DFT results

ZrNbC2 (space group P-3m1, trigonal) was studied in PBEsol, where its density equals 6.934 g/cm^3, its avg. NN distance r_NN equals 2.299 Å, its a equals 3.196 Å, its c equals 5.636 Å and its average distance from the Zr site to its 6 nearest neighbors equals 2.370 Å.
VGa2 (space group P6/mmm) was studied in PBEsol, where its ρ_0λ within the basal plane equals 16.45 10⁻¹⁶ Ω m² and its ρλ along the c-axis equals 9.106 10⁻¹⁶ Ω m².
Within PBEsol, Zr2HfCN2 (space group I4/mmm, tetragonal) (same cell size and shape as Ti2HfCN2) is found to have a ρλ along the c-axis of 9.380 10⁻¹⁶ Ω m².
zinc-blende SiGe (space group F-43m) was studied in BLYP, where its direction-averaged hole mass m_h (harmonic mean) equals 0.093 m0.
ZnGeN2 (space group R-3m, rhombohedral) was studied in HSE06@PBE, where its calculated minimum direct energy gap equals 2.211 eV. In the lab, ZnGeN2 (orthorhombic, Pna21) shows a band gap of 3.3 eV.
zinc-blende ZnSe was studied in rSCAN, where its atomic volume equals 23 A^3/atom. Experiment gives ZnSe (F-43m) a volume of 22.76 Å³/atom (diffraction).
Within PBEsol, Mo3Ag (space group Pm-3m, cubic) is found to have a density of states N(E) averaged over approximately E_F ± 0.2 eV of 0.605 states/eV per atom, an average Fermi velocity of 6.326 10⁵ m/s, a G_VRH of 97.85 GPa, a polycrystalline Young's modulus (Hill) of 259.1 GPa, an elastic stiffness constant C11 of 304.4 GPa and an elastic stiffness constant C12 of 215.2 GPa.
Within PBE, K2PtC2 (space group P-3m1, trigonal) is found to have an atomic volume of 25 A^3/atom.
Cs2NaYCl6 (space group Fm-3m, cubic) was studied in PBEsol (remark: doubtful), where its direction-averaged hole mass m_h (harmonic mean) equals 1.734 m0.
Within PBEsol, HfSiC2 (space group P3m1, trigonal) (biaxial ε_∥ = -0.8%, (0001) plane) is found to have an ε_zz (z normal to the (0001) plane) of 0.869 %.
Within MACE-MPA-0 (machine-learned potential), HfVNbN3 (space group I4mm, tetragonal) (remark: not the ground state) is found to have a K_0 of 290 GPa.
CuRh (space group P-3m1, trigonal) (same cell size and shape as RuRh) was studied in PBEsol, where its avg. NN distance r_NN equals 2.619 Å and its average distance from the Cu site to its 12 nearest neighbors equals 2.657 Å.
wurtzite CdSe was studied in PBE+D3(BJ), where its effective mass of electrons equals 0.07 m0. Experiment gives it an electron mass of 0.13 m_e (wurtzite, 300 K).
ordered Mg0.5Zn0.5S (space group P-4m2, tetragonal) was studied in optB88-vdW, where its mixing enthalpy with respect to F-43m ZnS and F-43m MgS equals 10.71 meV per atom.
wurtzite BeO (space group P63mc) was studied in PBEsol, where its elastic Debye temperature θ_D equals 1242 K. In experiments on it, the Debye temperature is 1200 K (calorimetric, from low-temperature specific heat).
Within PBEsol, sphalerite (ZnS) is found to have a K_0 of 80 GPa. When it is measured, the bulk modulus is 76.9 GPa (zincblende, experimental value quoted from literature).
Within PBEsol, Ti2AlN (space group P63/mmc) (+2.4% biaxial strain in the (0001) plane) is found to have a ρ(300 K) of 20 μΩ-cm. As measured, unstrained Ti2AlN (MAX phase, P63/mmc) has a resistivity of 25 μΩ cm (300 K, residual resistivity ratio 8.5).
Within MACE-MPA-0 (machine-learned potential), GaBAsSb (space group R3m, rhombohedral) (biaxial ε_∥ = +1.6%, (0001) plane) (remark: without LO-TO splitting) is found to have a highest optical phonon frequency at Γ of 392 cm⁻¹.
Within MACE-MPA-0 (machine-learned potential), 4H-Ag (at a pressure of 2.5 GPa) is found to have an atomic volume of 18 A^3/atom. Measurements on Ag (P63/mmc) at ambient pressure find a volume of 18.04 Å³/atom (diffraction).
CsCl-type CdAg was studied in PBEsol, where its K_0 equals 97 GPa.
Within LDA, VCoSi (space group F-43m, cubic) is found to have an effective mass of electrons of 0.30 m0.
Within PET-OMat-S (machine-learned potential), RhCuIn2 (space group P4/mmm, tetragonal) (remark: without LO-TO splitting) is found to have a highest optical phonon frequency at Γ of 160 cm⁻¹.
CuAg3Br4 (space group Pm-3m) was studied in GFN1-xTB (tight binding), where its K_0 equals 58 GPa.
zircon-type LuVO4 (space group I41/amd) (at 6 GPa) was studied in PBEsol, where its a equals 6.920 Å, its c equals 6.129 Å, its density equals 6.559 g/cm^3, its avg. NN distance r_NN equals 1.782 Å, its shortest V nearest-neighbour distance equals 1.699 Å and its distance from V to its farthest first-shell neighbor equals 1.699 Å. Experiment gives LuVO4 (ZrSiO4 type, I41/amd) at ambient pressure a = 7, c = 6.21 Å. Experiment gives LuVO4 (zircon-type, I41/amd) a density of 6.266 g/cm³ (single crystal, 296 K, X-ray density, single-crystal X-ray diffraction).
antifluorite Rb2S (space group Fm-3m, cubic) (at a pressure of 8 GPa) was studied in PBEsol (remark: without LO-TO splitting), where its highest optical phonon frequency at Γ equals 231 cm⁻¹.
Within PBEsol, Ba2N (space group R-3m) is found to have a ρ_0λ within the basal plane of 22.41 10⁻¹⁶ Ω m² and a ρλ along the c-axis of 85.31 10⁻¹⁶ Ω m².
Within PET-OMat-S (machine-learned potential), Pd2CuIn (space group P3m1, trigonal) is found to have a G_VRH of 28.95 GPa, a polycrystalline Young's modulus (Hill) of 79.85 GPa, an elastic stiffness constant C11 of 128.2 GPa, an elastic stiffness constant C12 of 92.54 GPa, an elastic stiffness constant C13 of 92.15 GPa and an elastic stiffness constant C33 of 198.1 GPa.
AgAuSn2 (space group P-3m1) was studied in PBEsol, where its atomic volume equals 23 A^3/atom.
BeTe (space group F-43m) (+1% uniaxial strain along [111], other dimensions held) was studied in HSE06, where its calculated minimum direct energy gap equals 4.360 eV. As measured, unstrained BeTe (F-43m) has a smallest direct gap of 4.2 eV.
Within PBEsol, cubic GaN is found to have an a of 4.496 Å, a density of 6.119 g/cm^3, an avg. NN distance r_NN of 1.947 Å and a N–neighbour distance averaged over the 4 closest atoms of 1.947 Å. Measurements on it find a = 4.52 Å (cubic, 300 K) and a density of 6.095 g/cm³ (zincblende).
B2AlAs3 (space group I-4m2, tetragonal) was studied in PET-OMAD-S (machine-learned potential), where its G_VRH equals 62.06 GPa, its polycrystalline Young's modulus (Hill) equals 155.5 GPa, its elastic stiffness constant C11 equals 186.4 GPa, its elastic stiffness constant C12 equals 43.72 GPa, its elastic stiffness constant C13 equals 73.08 GPa and its elastic stiffness constant C33 equals 195.4 GPa.
Within LDA, CaZnO2 (space group I41/amd, tetragonal) (remark: doubtful) is found to have a direction-averaged hole mass m_h (harmonic mean) of 1.134 m0.